Calculated properties

Co<sub>4</sub>Pd [Cmcm], uniaxially strained by -1.5% along [100]; MEAM (force field); volume 11.8 Å³ per atom
hexagonal Mg<sub>2</sub>Ni [P6<sub>2</sub>22]; LDA; density of states within about 0.4 eV of the Fermi level 0.466 states/eV per atom
BaAl<sub>2</sub>HfO<sub>6</sub> [P4/mmm]; MACE-MPA-0 (machine-learned potential); shear modulus (Hill average) 89.83 GPa; Young's modulus (Hill average) 231.0 GPa; elastic constant C11 274.2 GPa; elastic constant C12 174.1 GPa; elastic constant C13 106.7 GPa; elastic constant C33 298.4 GPa
AlN (aluminum nitride), two-dimensional structure, +1.6% uniaxial strain along the shortest lattice vector, other dimensions fixed; PBEsol; electron affinity 2.51 eV
YInTe<sub>2</sub>Cl<sub>2</sub>, two-dimensional structure, under an in-plane biaxial strain of +4.8%; PBEsol (remark: doubtful); electron affinity 4.16 eV
CoTiO<sub>3</sub> (cobalt titanate) [R-3]; PBE+U; energy of formation -2.63 eV per atom [experiment: formation enthalpy = -1207.5 kJ/mol (trigonal, 298 K)]
γ-lithium phosphate, (001) plane strained biaxially by -3%; PBEsol; hole mass (harmonic mean over directions) 3.076 m_e; energy relative to the unstrained cell 10.40 meV/atom; mean in-plane stress, positive in tension -5.428 GPa
Se (selenium) [Pbam]; LAK (remark: doubtful: it includes the strain energy of another functional's geometry); energy relative to the P3121 structure 314.9 meV/atom
In<sub>2</sub>Cu [Fm-3m], uniaxially strained by +0.8% along [001]; PBEsol (remark: without LO-TO splitting); top optical phonon 159 cm⁻¹
Sc<sub>2</sub>Ge<sub>2</sub>Se<sub>5</sub> [P-3m1]; r2SCAN+rVV10; calculated smallest direct gap 0.942 eV
Ga<sub>4</sub>Se<sub>3</sub>S, two-dimensional structure; GLLB-SC; calculated band gap 3.33 eV
2H-germanium; PBE; volume 23.8 Å³ per atom [experiment: Ge (Fd-3m): volume = 22.63 Å³/atom (diffraction)]